DFT results

According to DFT-LDA, a neutral copper-site vacancy (V<sub>Cu</sub>) in L12-ordered Cu<sub>3</sub>Ag (32-atom cell, Ag-rich) (remark: doubtful: it includes the strain energy of another functional's geometry) has a defect formation enthalpy ΔH<sub>f</sub> of 1.24 eV.

At the vdW-DF-cx level, TaNbN<sub>2</sub> (11-20) (P-6m2) (4.4 Å film) shows an average DOS within approximately ±0.2 eV of the Fermi level of 0.793 states/eV per atom.

According to PBEsol+D3+SOC, CdZnCl4 (C2/m) has a calculated direct band gap of 3.671 eV.

According to r2SCAN meta-GGA, a neutral Zn vacancy in spinel Zn2SnO4 (Fd-3m) (28-atom cell, from the pure elements) has a defect formation enthalpy ΔH<sub>f</sub> of 6.36 eV.

According to DFT (PBE), SiGeN2O (Cc) has an E<sub>mix</sub> (ref. Ge<sub>2</sub>N<sub>2</sub>O and Si<sub>2</sub>N<sub>2</sub>O, both Cmc21) of 2.164 meV/atom.

Experiment gives the (110) surface of ZnS (F-43m) an ionisation energy of 7.5 eV ((110) face, photoemission). At the PBEsol+D3(BJ) level, the (110) surface of zinc-blende ZnS (F-43m) (17.0 Å film) shows an ionization potential of 6.04 eV.

According to DFT (PBEsol), YLuGe2O7 (C2) has a V/N of 13.7 A^3/atom.

At the RPBE level, the (11-20) surface of SnGe3 (R3m) (6.4 Å film, hydrogen-capped) shows an ionization potential of 4.60 eV.

As measured, VO2 (P21/c) has a work function of 4.81 eV. At the DFT (PBE) level, the (100) surface of rutile VO2 (P42/mnm) (6.9 Å film) shows a work function Φ of 5.79 eV.

At the SevenNet-0+D3(BJ) (machine-learned potential) level, TiSi6C7 (R3m) shows a bulk modulus B of 215 GPa.

According to DFT (PBEsol), chalcopyrite AgGaSe<sub>2</sub> (I-42d) (remark: doubtful: the gap is so narrow that the bands may be inverted) has a hole conductivity effective mass (directional harmonic mean) of 0.085 m_0.

According to DFT (PBE), orthorhombic MnP (100) (Pnma) (10.4 Å film) has a mean nearest-neighbour distance of 2.283 angstrom, a geometric slab thickness excluding atomic radii of 9.841 angstrom and a shortest interatomic distance of 2.271 angstrom.

According to r2SCAN meta-GGA, Cd<sub>3</sub>PbS<sub>2</sub>Se<sub>2</sub> (I4/mmm) has a formation energy from the elements of -0.64 eV/atom.

At the DFT (PBEsol) level, Li<sub>2</sub>CrF<sub>6</sub> (100) (P4<sub>2</sub>/mnm) (4.6 Å film) shows an ionization potential of 7.60 eV.

At the r2SCAN meta-GGA level, GeCSi<sub>4</sub> (110) (P-1) (9.2 Å film) shows a γ<sub>surf</sub> of 2.06 J/m^2.

At the LAK level, B<sub>3</sub>NP<sub>2</sub> (100) (Imm2) (7.5 Å film) shows an E<sub>vac</sub> − E<sub>CBM</sub> of 4.50 eV.

Experimentally, SiO2 (amorphous) has an electron affinity of 0.9 eV (300 K, approximate). At the PW91 level, alpha-cristobalite SiO<sub>2</sub> (001) (10.6 Å film) shows an E<sub>vac</sub> − E<sub>CBM</sub> of 3.85 eV.

At the r2SCAN meta-GGA level, Ba<sub>2</sub>IrO<sub>4</sub> (001) (I4/mmm) (6.5 Å film) shows a work function Φ of 2.08 eV.

At the DFT (PBEsol) level, CdHg<sub>5</sub>S<sub>6</sub> (P31m) shows an E<sub>mix</sub> (ref. CdS and HgS, both P63mc) of 2.057 meV/atom.

According to PET-OMat-S (machine-learned potential), LaNiGa2 (Cmmm) has a V/N of 20.0 A^3/atom.

At the DFT (PBE) level, arsenic substituting for selenium (As<sub>Se</sub>) in selenospinel CuRh<sub>2</sub>Se<sub>4</sub> (12.5% As) shows an average DOS within approximately ±0.4 eV of the Fermi level of 0.438 states/eV per atom.

According to r2SCAN meta-GGA, a neutral tungsten-site vacancy (V<sub>W</sub>) (next to 6 S) in WSSe (P-6m2) (24-atom cell, from the pure elements) (remark: doubtful: it includes the strain energy of another functional's geometry) has a defect formation enthalpy ΔH<sub>f</sub> of 6.31 eV.

Experiment gives bulk Ga2O3 (β, C2/m) an optical gap of 4.7 eV (single crystal, (100) face, UV transmission). According to r2SCAN meta-GGA, monoclinic Ga<sub>2</sub>O<sub>3</sub> (100) (6.1 Å film) has a calculated VBM–CBM gap of 2.63 eV.

According to DFT (PBEsol), a neutral Si vacancy (site 3 of 3) in Zr2TaCo2Si3 (Cmc21) (48-atom cell) has a mean radial displacement of the defect's first coordination shell (positive outward) of -0.017 angstrom and a maximum displacement of a host atom from its unrelaxed position of 0.214 angstrom.

At the DFT (PBEsol) level, the (110) surface of WNi (P4/mmm) (9.3 Å film) shows a work function Φ of 4.47 eV.

According to DFT (PBEsol), gallium substituting for zinc (Ga<sub>Zn</sub>) (site 2 of 4) in MgZn<sub>2</sub>O<sub>3</sub> (P3m1) (1 in 12) has a substitution energy E<sub>sub</sub> of -0.11 eV.

In experiments on MoSSe (P3m1), the optical gap is 1.68 eV (film, 1 layer, photoluminescence). At the optB88-vdW level, a sheet of MoSSe (P63mc) (2 layers) shows a calculated VBM–CBM gap of 0.87 eV.

At the DFT (PBEsol) level, TiVO<sub>4</sub> (P-42<sub>1</sub>m) shows a formation energy from the elements of -2.75 eV/atom.

At the DFT (PBEsol) level, a neutral ruthenium-on-tungsten antisite defect (Ru<sub>W</sub>) (site 2 of 2) in W<sub>2</sub>RuIrO<sub>8</sub> (Cmm2) (24-atom cell, from the pure elements) shows a defect formation enthalpy ΔH<sub>f</sub> of 2.39 eV.

According to DFT (PBEsol), a neutral zinc-on-selenium antisite defect (Zn<sub>Se</sub>) in ZnN<sub>2</sub>H<sub>4</sub>Se (P2<sub>1</sub>) (32-atom cell) has a calculated maximum gap around the Fermi energy of 1.425 eV and a calculated energy gap between occupied and unoccupied states of 0.000 eV.

At the PET-OMat-S (machine-learned potential) level, Cs<sub>7</sub>K<sub>5</sub>In<sub>2</sub>As<sub>6</sub> (Pm) shows a V/N of 42.2 A^3/atom.

At the DFT (PBEsol) level, a neutral Sn vacancy in Hf2CSn MAX phase (P63/mmc) (32-atom cell, from the pure elements) shows a defect formation enthalpy ΔH<sub>f</sub> of 2.57 eV.